DFT results

Formula & Symmetry & System & Functional & Result & measured \\
\hline
rhombohedral SnSiO$_4$ & R3m, #160 & - & PBEsol & CBM effective mass 0.59 m_e & - \\
HP1-silicon disulfide & - & ε_[001] = -2.4%, uniaxial & BEEF-vdW & volume per atom 25 Å3/atom & unstrained SiS2 (I-42d): volume 21.34 Å³/atom (diffraction) \\
orthorhombic SnIr$_3$Y$_3$ & Cmcm, #63 & keeping the Y$_3$Co$_3$Sn lattice & HSE06 & theoretical bandgap energy 0.0 eV & - \\
triclinic C$_8$H$_6$As$_2$O$_2$Te$_4$ & P-1, #2 & under 1.5 GPa pressure & HSE06+D3(BJ) & volume per atom 14 Å3/atom & - \\